First-principles data

Compound & Space group & System & observed & Theory & Remark & Result \\
\hline
tetragonal V₂NbTa₂C₅ & #139 & (110) surface, 8.7 Å film & - & GGA-PBEsol & - & workfunction 3.8 eV \\
Sb2SeTe2 & P2/m & sheet, 2 layers & bulk Sb2SeTe2 (alloy, R-3m): band gap = 0.42 eV (98 K, FTIR) & SG4 & - & calculated bandgap energy 0.3 eV \\
NiCu & - & (001) film, about 8 Å thick ({10-11} on the underlying hexagonal axes), with Pt for the outermost Cu & - & GGA-PBEsol & doubtful: the cells may differ in a second way, such as a distortion that only some of them made, so their differences needn't come from the stated change & workfunction 5.6 eV \\
tetragonal W₃MoCr₂ & #123 & (101) surface, 5.8 Å film & - & HSE06 hybrid DFT & - & density of states N(E) averaged over approximately EF ± 0.2 eV 0.497 states/eV per atom; degree of spin polarisation around EF 11.33 %; largest local spin magnetic moment μ_spin 3.709 μB \\
orthorhombic MnFeGe & #62 & - & - & HSE06 hybrid DFT & - & density of states N(E) averaged over approximately EF ± 0.4 eV 0.283 states/eV per atom; degree of spin polarisation around EF -3.31 %; largest local spin magnetic moment μ_spin 3.605 μB \\
monoclinic MgCd₃Zn₂O₆ & #6 & Al_Zn (site 1 of 2), 1 in 4 & - & r2SCAN meta-GGA & - & calculated largest eigenvalue gap in the neighborhood of the Fermi level 0.551 eV; calculated HOMO-LUMO gap 0.000 eV \\
monoclinic Zr₂Ti₃Ge₄ & #14 & - & - & GGA-PBEsol & - & cell volume per atom 17 Å3/atom \\
L12 TiRh₃ & - & Ge_Ti, 1 in 8 & - & MS-B86bl & - & density of states N(E) averaged over approximately EF ± 0.4 eV 0.800 states/eV per atom \\
Rb2Co2NiS4 & Fmmm & - & - & vdW-DF2 & doubtful: the gap is so narrow that the bands may be inverted & hole eff. mass (directional harmonic avg.) 5.628 m₀ \\
rhombohedral Sc₂Pd₄ZnIn & #166 & Ta_Sc, 1 in 8 & - & r2SCAN-L & - & density of states N(E) averaged over approximately EF ± 0.4 eV 0.555 states/eV per atom \\
monoclinic CaVF₅ & #15 & Cl_F (site 3 of 3), 1 in 20 & - & PBEsol+U & - & net μ_spin per cell 8 μB; largest local spin magnetic moment μ_spin 1.863 μB \\
Zn2SiO4 & I-42d & Ti substituting for Si, 1 in 4 & - & GGA-PBEsol & - & ΔE_sub -0.3 eV \\
monoclinic FeB₂O₄ & #15 & Al_Fe, 1 in 4 & - & r2SCAN meta-GGA & not the ground state & net μ_spin per cell 11 μB; largest local spin magnetic moment μ_spin 3.395 μB \\
hexagonal Bi₂Si₃O₉ & #176 & Se_Bi, 1 in 4 & - & r2SCAN+D4 & - & net μ_spin per cell 1 μB; largest local spin magnetic moment μ_spin 0.306 μB \\
monoclinic RhClI₂ & #12 & - & - & rVV10 & - & calculated direct band gap 0.765 eV \\
La₃Pt₃P₂ & - & (001)-cut slab, about 8 Å thick (on the ordered crystal's own axes), with Ag for the outermost Pt & - & GGA-PBEsol & - & density of states N(E) averaged over approximately EF ± 0.2 eV 0.662 states/eV per atom \\
orthorhombic Zr₃Ti₂N₅ & #71 & - & - & GGA-PBEsol & without LO-TO splitting & highest phonon wavenumber at q = 0 (without LO–TO splitting) 556 cm^-1 \\
triclinic Y₆NiBr₁₀ & #2 & (001) surface, 8.3 Å film & - & GGA-PBEsol & - & specific surface energy 0.1 J/m² \\
tetragonal Cd₂Hg₂ZnTe₅ & #119 & (100) surface, 9.1 Å film & - & r2SCAN meta-GGA & - & E_vac − E_CBM 4.1 eV \\
CaAgF3 & R3c & (11-20) surface, 8.9 Å film & - & HISS & - & E_vac − E_CBM 2.6 eV \\
orthorhombic La₅In₃O & #69 & Zn_In (9-fold site), 1 in 12 & - & r2SCAN+rVV10 & doubtful: the average over energy may be far from the value at the Fermi level itself, and can even change the other way & density of states N(E) averaged over approximately EF ± 0.4 eV 0.835 states/eV per atom \\
triclinic FrSnTe₃ & #2 & (001) surface, 7.1 Å film & - & HSE06 hybrid DFT & - & valence band maximum below the vacuum level 3.8 eV \\
HfSnS2Te2 & Cm & - & - & GGA-PBEsol & - & density of states N(E) averaged over approximately EF ± 0.4 eV 0.324 states/eV per atom \\
La5As4S & I4/mmm & - & - & HSE06 hybrid DFT & doubtful: it includes the strain energy of another functional's geometry & ΔEf -1.9 eV per atom \\